First-principles data

Experimentally, Ga0.5Al1.5O3 (alloy, R-3c) has a band gap of 7.88 eV (film, XPS energy-loss onset). Calculations on ordered Ga₀.₅Al₁.₅O₃ (R3̄c) with PBE0 yield a calculated least direct gap of 7.77 eV, a density of 4.68 g/cm³ and an energy above competing phases of 17 meV/atom.
With r2SCAN, we obtain for the (10-10) surface of Ba7Nb2O12 (R32) a surface energy of 0.7 J/m2.
Calculations on CsF₆NaOW (Cmc2₁) with HSE06 yield a calculated least direct gap of 6.94 eV and a calculated band gap with spin-orbit coupling of 6.85 eV.
With r2SCAN, we obtain for HfNi (Pnma) a mean energy of a set of vacancies of 2.20 eV.
With r²SCAN+rVV10, we obtain for CaLaOSb (P4/nmm) a bulk modulus of 66 GPa.
With r2SCAN, we obtain for Nb4O7 (P-1) a bulk modulus of 100 GPa.
With r2SCAN, we obtain for X1-erbium monosilicate a shear modulus of 60 GPa and a Young's modulus of 159 GPa.
With r2SCAN, we obtain for InGa2AlO6 (C2/m) a volume of 11 Å³/atom.